Q: What does r²SCAN give for the (101) face of Hf$_4$CuZn (P4/mcc, #124) (film thickness 5.9 Å)?
A: The mean nearest-neighbor separation is 2.682 Å, the slab thickness between the outermost nuclei is 4.388 Å and the shortest interatomic distance is 2.544 Å.

Task: estimate the r²SCAN result for a neutral lanthanum monovacancy in La$_2$NiZnO$_6$ (C2/m, #12) (40-site supercell).
Answer: mean outward relaxation of the nearest neighbours around the defect 0.220 Å and largest atomic shift in the host crystal 0.254 Å

Q: What does r²SCAN give for cobalt incorporated on the aluminum sublattice (site 2 of 2) in Sc$_3$In$_3$Al$_2$N$_8$ (P3m1, #156) (sublattice concentration 1/4) (remark: doubtful: the run may have ended in a false, metastable or unconverged electronic or spin state)?
A: The substitutional energy is 4.5 eV.

Q: What does HSE06 give for the (100) face of CsCo$_2$P$_2$ (I4/mmm, #139) (film thickness 5.5 Å) (remark: doubtful: it includes the strain energy of another functional's geometry)?
A: The surface energy σ is 1.1 J m-2.

Q: What does GGA-PBEsol give for the (111) surface of In3Sn (Pm-3m) (13.6 Å film)?
A: The surface energy σ is 0.5 J m-2.

Q: What does GGA-PBEsol give for Nb substituting for V in VMo3 (Fm-3m) (1 in 8)?
A: The substitutional energy is 0.2 eV.

Q: What does PET-OMat-S (machine-learned potential) give for SnHgS$_2$ (P-3m1, #164)?
A: The V/N is 29 A^3/atom.

Q: What does HSE06 give for Ca$_2$MnIr$_4$P$_3$ (P-4m2, #115) (remark: not the ground state)?
A: The ΔH$_f$ is -0.8 eV/atom.

Q: What does TM give for yttrium incorporated on the lanthanum sublattice in LaCu$_2$Zn$_4$ (I4/mmm, #139) (sublattice concentration 1/4)?
A: The electronic density of states near the Fermi level (within about 0.4 eV) is 0.315 states/eV per atom.

Q: What does HISS give for the (110) face of MgHfZrPd (P4mm, #99) (film thickness 13.8 Å)?
A: The calculated VBM–CBM gap is 0.0 eV.

Task: estimate the GW (G0W0@r2SCAN) result for F substituting for B (4-fold site) in MgB4 (Pnma) (1 in 32).
Answer: calculated largest E$_g$ near the Fermi energy 0.714 eV and calculated electronic gap between occupied and empty levels 0.714 eV

Q: What does SevenNet-l3i5 (machine-learned potential) give for Ag$_2$AuGaF$_6$ (C2/m, #12)?
A: The V/N is 15 A^3/atom.

Q: What does HSE06 give for the (001) face of LaIn$_3$Bi$_2$ (C2/c, #15) (film thickness 9.2 Å)?
A: The electronic density of states near the Fermi level (within about 0.2 eV) is 0.287 states/eV per atom.

Task: estimate the GGA-PBEsol result for Y$_8$Ge$_3$Se$_5$ (R-3m, #166).
Answer: ΔH$_f$ -1.6 eV/atom

Q: What does PET-MAD-S 1.6 (machine-learned potential) give for La$_5$YP$_2$S$_4$ (P1, #1)?
A: The transverse sound velocity v$_t$ of the polycrystalline aggregate is 2.902 km/s and the Debye temperature from elastic constants is 326.3 K.

Task: estimate the PET-MAD-S 1.6 (machine-learned potential) result for the (100) face of La$_5$PSb$_4$ (I4/mmm, #139) (film thickness 9.0 Å).
Answer: surface energy σ 1.0 J m-2

Q: What does HSE06 give for the (100) face of ZrTaAg (P4/nmm, #129) (film thickness 8.5 Å)?
A: The work function is 3.6 eV.

Task: estimate the r²SCAN result for S substituting for As (site 2 of 3) in Al4PAs3 (P3m1) (1 in 12).
Answer: substitutional energy 0.5 eV

Q: What does LDA give for the (010) face of W$_2$CoNi (C2/m, #12) (film thickness 8.3 Å)?
A: The electronic density of states near the Fermi level (within about 0.2 eV) is 1.253 states/eV per atom.

Q: What does GAM give for Y$_2$Sc$_3$In$_3$N$_8$ (Cmm2, #35)?
A: The calculated largest E$_g$ near the Fermi energy is 1.290 eV and the calculated electronic gap between occupied and empty levels is 1.290 eV.

Q: What does r2SCAN+D3(BJ) give for bromine incorporated on the selenium sublattice (site 1 of 4) in In$_7$GaSe$_4$S$_4$ (P1, #1) (sublattice concentration 1/8)?
A: The unit cell dimension a is 3.910 Å, the cell length b is 6.797 Å, the c-axis lattice parameter is 17.10 Å, the avg. dopant–NN distance (3 neighbors) is 2.853 Å and the per-atom volume change ΔV/V$_0$ is 0.294 %.

Q: What does HISS give for the (010) surface of CdHg4ZnS6 (Cm) (18.4 Å film)?
A: The VBM depth below vacuum is 6.7 eV.

Q: What does PET-OMat-S (machine-learned potential) give for Sr$_2$NiCu (P6$_3$/mmc, #194)?
A: The stiffness matrix element C44 is 12.46 GPa, the Poisson's ratio from the Hill-averaged bulk and shear moduli is 0.263, the polycrystalline longitudinal sound velocity is 3.435 km/s, the transverse sound velocity v$_t$ of the polycrystalline aggregate is 1.949 km/s and the Debye temperature from elastic constants is 208.8 K.

Q: What does r²SCAN give for the (100) surface of HfO2 (C2/m) (7.7 Å film)?
A: The conduction band minimum below the vacuum level is 2.8 eV.
In experiments on HfO2 (phase not stated), the electron affinity is 2.7 eV.

Task: estimate the HSE06 result for a (110)-oriented film of Ca$_2$YZn$_3$ (roughly 8 Å in thickness, outermost Ca sites occupied by Ba).
Answer: calculated VBM–CBM gap 0.0 eV

Task: estimate the vdW-DF-cx result for the (11-20) face of TiNiAl$_2$ (P3m1, #156) (film thickness 9.8 Å).
Answer: electronic density of states near the Fermi level (within about 0.2 eV) 0.808 states/eV per atom

Task: estimate the LDA result for an ultrathin sheet of Cu$_2$Bi$_2$O$_2$SSe (P4mm, #99) (1L).
Answer: calculated VBM–CBM gap 0.0 eV
In experiments on bulk BiCuOS0.5Se0.5 (alloy, P4/nmm), the band gap is 0.89 eV (infrared diffuse reflectance).

Q: What does HSE06 give for S substituting for Se (site 1 of 2) in La6SnP2Se3 (P-1) (1 in 9)?
A: The electronic density of states near the Fermi level (within about 0.4 eV) is 0.297 states/eV per atom.

Task: estimate the r2SCAN+rVV10 result for zinc incorporated on the gallium sublattice (site 1 of 2) in ScGa$_3$Al$_2$N$_6$ (P-4m2, #115) (sublattice concentration 1/12).
Answer: calculated electronic gap between occupied and empty levels 0.000 eV

Q: What does r²SCAN give for a neutral La vacancy in CaLa2O4 (Fd-3m) (28-atom cell)?
A: The net spin magnetic moment per cell is 3 μB and the largest local spin magnetic moment μ$_{spin}$ is 0.355 μB.

Task: estimate the MACE-MPA-0 (machine-learned potential) result for a neutral silicon monovacancy (site 8 of 9) in Ge$_5$Si$_9$C$_2$ (Pm, #6) (32-atom supercell, referenced to the pure elements).
Answer: defect formation enthalpy ΔH$_f$ 1.3 eV

Task: estimate the HSE06 result for silver zinc phosphate (I-4, #82).
Answer: calculated VBM–CBM gap 3.8 eV